Computed values

- Ta5VCr2 intermetallic (I4/mmm), (110) in-plane biaxial strain of +4.5%: MACE-MPA-0 (machine-learned potential) energy relative to the unstrained cell 60.09 meV/atom, mean in-plane stress, positive in tension 12.13 GPa
- Y4SiGeTe2 (Imma), Imma atomic arrangement with 62% mixed pairs: PET-OMAD-S (machine-learned potential) formation energy -1.17 eV per atom
- LaZrPd6 intermetallic (P4/mmm), +1.5% strain applied along the [100] axis: r²SCAN-L volume 17.7 Å³ per atom
- C6H12AgN2O8 (P-1), (001) in-plane biaxial strain of -2.4%: r²SCAN+D3(BJ)-ATM density of states within about 0.4 eV of the Fermi level 0.097 states/eV per atom
- B4Al2PSb5 (P3m1): HSE06 hybrid DFT theoretical band gap 0.00 eV
- Si2H7NS (Cc), +0.75% biaxial strain in the (001) plane: r²SCAN+rVV10 volume 12.0 Å³ per atom
- Nb5Ni intermetallic (P4/mmm): DFT (PBEsol) volume 16.3 Å³ per atom [measured: Nb5Ni (Fd-3m): volume 16.44 Å³/atom (diffraction)]
- Ti5In2 (C2/m): r2SCAN meta-GGA density of states within about 0.2 eV of the Fermi level 0.894 states/eV per atom
- CdZn5B2P2O14 (P1): DFT (PBEsol) theoretical band gap 3.00 eV
- TiMoCo (P3m1), on the lattice of WMoCo: r2SCAN meta-GGA mean distance to the nearest neighbour 2.678 Å, mean distance from the Ti site to its 12 nearest neighbours 2.755 Å
- pyrochlore Ta2Ca2O7, -1% strain applied along the [110] axis: DFT (PBEsol) mean electron effective mass 0.68 electron masses
- RbKInP (rubidium potassium indium phosphide) (P63mc), using the RbKNaP cell parameters: HSE06 hybrid DFT theoretical band gap 0.60 eV